{"compound": "HfZrC₂", "space_group": "No. 123", "system": "-4.5% [100] uniaxial strain, lateral dimensions fixed", "method": "PET-OMAD-S (machine-learned potential)", "remark": "without LO-TO splitting", "highest phonon wavenumber at q = 0 (without LO–TO splitting) [cm⁻¹]": 559}
{"compound": "RuNi₃Si₈", "space_group": "No. 65", "method": "GFN1-xTB (tight binding)", "remark": "without LO-TO splitting", "highest phonon wavenumber at q = 0 (without LO–TO splitting) [cm⁻¹]": 306}
{"compound": "silicon-III", "system": "-1% equibiaxial strain in (001)", "method": "PBE", "remark": "without LO-TO splitting", "highest phonon wavenumber at q = 0 (without LO–TO splitting) [cm⁻¹]": 461, "experimental value": "unstrained Si (diamond, Fd-3m): highest zone-centre phonon 519.5 cm⁻¹ (Raman)"}
{"compound": "hcp cobalt", "space_group": "No. 194", "method": "r2SCAN", "remark": "doubtful: the result may have an error that comes from the set-up or the analysis; without LO-TO splitting", "highest phonon wavenumber at q = 0 (without LO–TO splitting) [cm⁻¹]": 120}
{"compound": "RbLuSe₂", "space_group": "No. 166", "system": "under uniaxial strain of -1.5% in the [0001] direction", "method": "PBEsol", "remark": "without LO-TO splitting", "highest phonon wavenumber at q = 0 (without LO–TO splitting) [cm⁻¹]": 168}
{"compound": "SiGe", "space_group": "No. 166", "system": "-1% equibiaxial strain in (0001)", "method": "GFN1-xTB (tight binding)", "remark": "without LO-TO splitting", "highest phonon wavenumber at q = 0 (without LO–TO splitting) [cm⁻¹]": 389, "experimental value": "Si0.5Ge0.5 (diamond-type random alloy, Fd-3m): highest zone-centre phonon 490 cm⁻¹ (film, 300 K, Raman scattering)"}
{"compound": "rocksalt sodium bromide", "method": "PBEsol", "remark": "without LO-TO splitting", "highest phonon wavenumber at q = 0 (without LO–TO splitting) [cm⁻¹]": 138, "experimental value": "NaBr (Fm-3m): highest zone-centre phonon 135 cm⁻¹ (film, far-infrared transmission)"}
{"compound": "NiSc", "space_group": "No. 221", "system": "(001) biaxial strain, ε∥ = +3%, ε⊥ = 0", "method": "LDA", "remark": "without LO-TO splitting", "highest phonon wavenumber at q = 0 (without LO–TO splitting) [cm⁻¹]": 173}